At the HSE06+D3 level, BeSe (space group P4/nmm) (+1% uniaxial strain along [100], other dimensions held) (remark: without LO-TO splitting) shows a highest zone-center phonon of 628 cm⁻¹. In the lab, BeSe (F-43m) shows a highest zone-centre phonon of 501 cm⁻¹ (film, Raman scattering).

According to MACE-MPA-0 (machine-learned potential), Zr3SiSe (space group Cmcm) has a volume of 20.5 Å³ per atom.

At the DFT-PBEsol level, InGaS2 (space group C2) shows a volume of 25.9 Å³ per atom.

According to r2SCAN+rVV10, SnSiC3 (space group R-3m) has a density of states within about 0.2 eV of the Fermi level of 0.107 states/eV per atom.

According to HSE12s, Mn2RhB2 (space group Cmmm) (shear strain of +1.5% between the [010] and [001] directions) has a density of states within about 0.2 eV of the Fermi level of 0.222 states/eV per atom, a spin polarisation near the Fermi level of 9.11 % and a largest spin moment on one atom of 4.143 μB.

At the PBEsol+DMFT level, Ba2LaRuO6 (space group R-3) (+2% strain along [0001], no Poisson relaxation) (remark: not the ground state) shows a largest lasting moment of a d shell in the paramagnet of 2.399 μB and a largest instantaneous moment of a d shell of 2.709 μB.

At the DFT-PBEsol level, Mg4ZnSSe4 (space group R3m) shows a formation energy of -1.13 eV per atom.

At the HSE12 level, 2H-WSe2 (shear strain of +3.6% between the [11-20] and [0001] directions) shows a calculated smallest direct gap of 2.088 eV. As measured, unstrained WSe2 (P63/mmc) has a smallest direct gap of 1.69 eV (0 K, reflectance of the A exciton).

According to PBEsol+D3, BaSrTe2 (space group R-3m) has a lowest optical phonon at the zone centre (negative if imaginary) of 85.15 cm⁻¹.

At the DFT-PBEsol level, Ta4Nb5 (space group P-3m1) shows a phonon-limited resistivity at 300 K of 19.1 μΩ cm.

According to PET-OMat-S (machine-learned potential), Sr2MgSb2 (space group Cmc21) has a lowest optical phonon at the zone centre (negative if imaginary) of 58.14 cm⁻¹, a mean lattice thermal conductivity at 300 K of 1.623 W/(m K) and a mean lattice thermal conductivity at 300 K with a single isotope of each element of 1.634 W/(m K).

According to DFT (LDA), HfIrCuAl (space group Imm2) has a density of states within about 0.4 eV of the Fermi level of 0.564 states/eV per atom.